Computed values

Compound & Space group & System & measured & Theory & Cell volume per atom [Å³ per atom] \\
\hline
VTa$_{2}$N$_{3}$ & P$\bar{6}$m2 & - & - & DFT-LDA & 9.8 \\
CoRh & P4/mmm & at 6 GPa & - & DFT (PBE) & 12.3 \\
Ni$_{3}$Pd$_{3}$Sn$_{2}$ & Pmm2 & - & - & DFT (PBEsol) & 14.2 \\
ordered PtGe$_{0.25}$Si$_{0.75}$ & Pm & uniaxially strained by -1.6% along [010] & - & DFT (PBE) & 15.7 \\
orthorhombic tridymite (SiO2) & C2221 & -2% uniaxial strain along [001] & unstrained SiO2 (C2221): volume 15.08 Å³/atom (diffraction) & DFT (PBE) & 15.4 \\
Hf$_{2}$Zr$_{2}$TiN$_{5}$ & R$\bar{3}$m & -1% (0001) biaxial strain & - & SevenNet-l3i5 (machine-learned potential) & 11.4 \\
alpha-bismuth monoiodide & - & - & volume 39.31 Å³/atom (diffraction) & r²SCAN+D3(BJ) & 40.7 \\
CoPtNi & P3m1 & - & - & EAM (force field) & 12.2 \\